{"formula": "cotunnite-type CaCl2", "measured": "CaCl2 (Pnnm): formation enthalpy -795.8 kJ/mol", "xc": "PET-MAD-S 1.6 (machine-learned potential)", "formation energy [eV atom⁻¹]": -2.7}
{"formula": "CrMo2Pt6Zn3", "sg": "Cmmm", "xc": "BLYP", "remark": "not the ground state", "density of states N(E) averaged over approximately E_F ± 0.4 eV [states/eV per atom]": 0.572, "near-E_F spin polarization [%]": 27.36, "largest local spin magnetic moment μ_spin [μB]": 2.737}
{"formula": "C40 VSi2", "sg": "P6222", "case": "biaxial ε_∥ = +2%, (11-20) plane", "measured": "unstrained VSi2 (P6422): volume 12.82 Å³/atom (diffraction)", "xc": "HISS", "volume [Å3/atom]": 13}
{"formula": "MgIr2Sn2", "sg": "P-3m1", "case": "+0.75% biaxial strain in the (11-20) plane", "xc": "DFT (PBEsol)", "remark": "without LO-TO splitting", "maximum zone-center phonon frequency (no LO-TO splitting) [cm-1]": 302}